First-principles data

crystal, space group, system, method, result, experiment
defect chalcopyrite mercury gallium selenide, -, "uniaxial [001] strain of +1.5%, laterally clamped", DFT (PBE), direction-averaged hole mass m_h (harmonic mean) 0.240 m_e, -
Sn3PO4F3, "R3, No. 146", uniaxial [1-100] strain of -0.8%, DFT (PBE), c-axis length 4.724 Å; density 4.096 g cm⁻³; average distance from each atom to its closest neighbor 1.865 Å; minimum distance from F to its nearest neighbors 2.121 Å; distance from F to its farthest first-shell neighbor 2.330 Å; average lateral strain 0.137 %, "unstrained Sn3PO4F3 (R3): a = 11.854, c = 4.627 Å (single crystal, 295 K, single-crystal X-ray diffraction)"
ScCu4In3O8, "C2/m, No. 12", -, DFT (PBE), minimum distance from Sc to its nearest neighbors 2.143 Å; distance from Sc to its farthest first-shell neighbor 2.149 Å, -
MgCuZnO3, "P3m1, No. 156", in the MgCdZnO3 lattice, HSE03, theoretical band gap 0.0 eV, -